Computed values

Crystal & Space group & System & Functional & Remark & Result & experiment \\
\hline
Sr2OTe & P4/nmm & - & optB86b-vdW & - & computed largest eigenvalue gap in the neighborhood of the Fermi level 1.964 eV; computed ε(lowest unoccupied) − ε(highest occupied) 1.964 eV & - \\
KNb3O8 & Cmcm & substitutional S on the O site (S_O) (site 4 of 5), 6.25% S & HSE06 hybrid DFT & - & computed largest eigenvalue gap in the neighborhood of the Fermi level 2.873 eV; computed ε(lowest unoccupied) − ε(highest occupied) 2.873 eV & undoped KNb3O8 (Cmcm): band gap 3.7 eV (powder) \\
MgCd3Zn2Se6 & Cm & substitutional As on the Se site (As_Se) (site 4 of 6), 1 in 18 & DFT (PBEsol) & doubtful: the moment doesn't fit the electron count, so bands are partly filled on this k-mesh & computed largest eigenvalue gap in the neighborhood of the Fermi level 0.601 eV; computed ε(lowest unoccupied) − ε(highest occupied) 0.000 eV & - \\
BaBe2ZnB2O6F2 & P-3 & N substituting for O, 16.7% N & r²SCAN+D3(BJ)-ATM & doubtful & computed largest eigenvalue gap in the neighborhood of the Fermi level 3.302 eV & - \\
zircon (ZrSiO4) & - & substitutional Pd on the Zr site (Pd_Zr), 1 in 6 & HSE06 hybrid DFT & - & computed largest eigenvalue gap in the neighborhood of the Fermi level 3.294 eV; computed ε(lowest unoccupied) − ε(highest occupied) 1.723 eV & undoped ZrSiO4 (body-centred tetragonal, I41/amd): band gap 6.5 eV (approximate) \\
AgHg2TlS4 & I-42m & - & r²SCAN0 & doubtful & computed largest eigenvalue gap in the neighborhood of the Fermi level 1.190 eV; computed ε(lowest unoccupied) − ε(highest occupied) 1.190 eV & - \\
TlCdF2Cl & P4mm & Br substituting for Cl, 25% Br & DFT-LDA & - & computed largest eigenvalue gap in the neighborhood of the Fermi level 1.886 eV; computed ε(lowest unoccupied) − ε(highest occupied) 1.886 eV & - \\
Sc2Ga3AlN6 & C2/m & substitutional P on the N site (P_N) (next to 2 Al, 1 Ga and 3 Sc), 1 in 18 & DD-r²SCANH & - & computed largest eigenvalue gap in the neighborhood of the Fermi level 2.647 eV; computed ε(lowest unoccupied) − ε(highest occupied) 2.647 eV & - \\
KBC4N4 & I41/a & neutral C monovacancy (V_C), 40-atom cell & DFT (PBEsol) & - & computed largest eigenvalue gap in the neighborhood of the Fermi level 2.818 eV; computed ε(lowest unoccupied) − ε(highest occupied) 2.818 eV & - \\
Ga3Al5As7Sb & Cm & - & PBEsol+D3 & - & computed largest eigenvalue gap in the neighborhood of the Fermi level 0.886 eV; computed ε(lowest unoccupied) − ε(highest occupied) 0.886 eV & - \\
Ba4CaF10 & I4/m & neutral Ca-on-Ba antisite, 30-atom cell & r²SCAN+D3(BJ)-ATM & - & computed largest eigenvalue gap in the neighborhood of the Fermi level 7.149 eV; computed ε(lowest unoccupied) − ε(highest occupied) 7.149 eV & - \\
Na4NpO5 & I4/m & substitutional N on the O site (N_O) (6-fold site), 1 in 15 & HSE06 hybrid DFT & doubtful & computed largest eigenvalue gap in the neighborhood of the Fermi level 2.069 eV & - \\